Simulation summary

SiC [Cm] was studied in RPBE, where its V/N equals 11.4 Å3/atom. In experiments on SiC (R3m), the volume is 10.36 Å³/atom (diffraction).
trigonal SnVS3Se [P3m1, #156] (at 6 GPa) was studied in vdW-DF-cx, where its V/N equals 17.9 Å3/atom.
wurtzite GaN was studied in RPBE, where its V/N equals 12.0 Å3/atom. Experiment gives it a volume of 11.52 Å³/atom (diffraction).
rock-salt TiN was studied in LAK, where its V/N equals 9.8 Å3/atom. As measured, TiN (Fm-3m) has a volume of 9.51 Å³/atom (diffraction).
Within DFT-PBE, monoclinic SiCO4 [P2_1, #4] ((010) plane strained biaxially by +2.4%) is found to have a V/N of 11.5 Å3/atom.
CuAu-ordered GaAlN2 was studied in MACE-MPA-0 (machine-learned potential), where its V/N equals 11.2 Å3/atom.
monoclinic V2CrTa3C6 [C2/m, #12] ((100) plane strained biaxially by +1.6%) was studied in PET-OMat-S (machine-learned potential), where its V/N equals 10.4 Å3/atom.
orthorhombic YScInN3 [Cmcm, #63] was studied in DFT-PBEsol, where its V/N equals 12.9 Å3/atom.
monoclinic Cu2CdSnO4 [C2/m, #12] was studied in MACE-MPA-0 (machine-learned potential), where its V/N equals 14.7 Å3/atom.
Within PBE+D3(BJ), ZrPtS4 [C2/m] (+0.75% biaxial strain in the (100) plane) is found to have a V/N of 20.3 Å3/atom.
Within PET-OMAD-S+D3(BJ) (machine-learned potential), orthorhombic AuAlTeSe [Pmm2, #25] (at 4 GPa) is found to have a V/N of 20.8 Å3/atom.
Within vdW-DF-cx, tetragonal BaMgAsF [P4/nmm, #129] is found to have a V/N of 23.1 Å3/atom.
Within BLYP, trigonal Cu2ScGaO4 [P-3m1, #164] is found to have a V/N of 12.8 Å3/atom.
Cu2ZnSnS4 [I-42m] (+2.25% biaxial strain in the (110) plane) was studied in PET-OMat-S (machine-learned potential), where its V/N equals 20.9 Å3/atom. In experiments on unstrained Cu2ZnSnS4 (I-4), the volume is 20.02 Å³/atom (293 K, diffraction).
Within SevenNet-l3i5 (machine-learned potential), trigonal LaLuO2S [P3m1, #156] ((0001) plane strained biaxially by -0.75%) is found to have a V/N of 21.4 Å3/atom.
Within PET-MAD-S 1.6 (machine-learned potential), Pt2CuAl [P4/mmm] (-1% biaxial strain in the (100) plane) is found to have a V/N of 13.7 Å3/atom.
Within DFT-PBE, monoclinic Hf3Zr2N5 [C2/m, #12] ([100] axis strained uniaxially by -2%) is found to have a V/N of 11.8 Å3/atom.
cubic Au [Fm-3m, #225] was studied in DFT-PBE, where its V/N equals 17.9 Å3/atom. In experiments on it, the volume is 16.96 Å³/atom (diffraction).
Within DFT-PBEsol, hexagonal ThIrCd [P-62m, #189] is found to have a V/N of 21.7 Å3/atom.
Within PBE+D3(BJ), monoclinic WMoS2Se2 [Pm, #6] is found to have a V/N of 18.6 Å3/atom.
trigonal Re2S3Se [P3m1, #156] was studied in rev-vdW-DF2, where its V/N equals 18.0 Å3/atom.
WMoS3Te [P3m1] was studied in rev-vdW-DF2, where its V/N equals 19.9 Å3/atom.
In2GaP3 [P3m1] was studied in DFT-PBEsol, where its V/N equals 24.0 Å3/atom.
Within r²SCAN+rVV10, monoclinic TiGeSi [P2, #3] is found to have a V/N of 14.8 Å3/atom.